| compound | space group | system | method | V/N [Å³/atom] | observed |
|---|---|---|---|---|---|
| hcp Fe | P63/mmc | - | DFT-PBE | 10 | Fe (Im-3m): volume = 11.64 Å³/atom (10 K, diffraction) |
| Mg2CuCd | Fm-3m | - | SevenNet-0 (machine-learned potential) | 18 | - |
| Zn2SSe | P-4m2 | - | DFT-PBEsol | 21 | - |
| ordered Ta₁.₅Nb₀.₅TiC₃ | No. 6 | under biaxial strain of +1.5% in the (001) plane | DFT-PBE | 11 | - |
| ordered Cd₀.₅Zn₀.₅Mn₂O₄ | No. 22 | under biaxial strain of -1.5% in the (001) plane | DFT-PBEsol | 11 | - |
| CoSi | No. 216 | - | DFT-PBEsol | 16 | - |
| FeNiB | No. 46 | +2.4% [010] uniaxial strain | PET-OMat-S (machine-learned potential) | 9 | - |
| CeLi₂P₂ | No. 129 | - | MACE-MPA-0 (machine-learned potential) | 17 | - |